Simulation summary

When YAG (YAG) (Ia3̄d) is calculated with SCAN, the atomic volume is 10.8 Å³ per atom. Measurements on it find a volume of 10.77 Å³/atom (293 K, diffraction).
When CaSiO3 (C2/c) is calculated with hybrid DFT (HSE06), the theoretical direct gap E_g^dir is 6.59 eV.
When Ti₂LiN₃ (Immm) is calculated with DFT (PBEsol), the theoretical VBM–CBM gap is 0.09 eV.
When Zn3AsTe2 (Imm2) is calculated with r2SCAN+rVV10, the atomic volume is 25.7 Å³ per atom.